First-principles data

compound & symmetry & system & theory & remark & result & measured \\
\hline
CaMg2Sb2 & No. 164 & at 8 GPa & PET-OMAD-S (machine-learned potential) & - & shear modulus (VRH average) 35.35 GPa; VRH Young's modulus 91.34 GPa; single-crystal elastic constant C11 122.9 GPa; single-crystal elastic constant C12 56.21 GPa; single-crystal elastic constant C13 50.88 GPa; single-crystal elastic constant C33 101.3 GPa & - \\
TiZrSnS2Se4 & No. 8 & - & LDA & - & electronic density of states near the Fermi level (within about 0.4 eV) 0.242 states/eV per atom & - \\
hcp Ag & No. 194 & - & PET-OMAD-S (machine-learned potential) & without LO-TO splitting & top zone-centre optical mode 171 cm⁻¹ & - \\
CuAu-type AgInS2 & - & - & AM05 & - & calculated VBM–CBM gap 0.25 eV & AgInS2 (tetragonal chalcopyrite-type): band gap 1.87 eV \\
ZnAlAsSe & No. 160 & -0.5% biaxial strain in the (0001) plane & PET-OMAD-S (machine-learned potential) & - & V/N 22.4 Å³ per atom & - \\
TiCr5 & C2/m & -2.4% biaxial strain in the (010) plane, other dimensions held & HSE06 & - & calculated VBM–CBM gap 0.00 eV & - \\
Tl3PO4 & No. 173 & - & HSE06 & - & calculated VBM–CBM gap 3.43 eV & - \\
h-BN & No. 194 & +0.75% uniaxial strain along [1-100] & rVV10 & - & V/N 9.2 Å³ per atom & unstrained BN (P63/mmc): volume 9.04 Å³/atom (diffraction) \\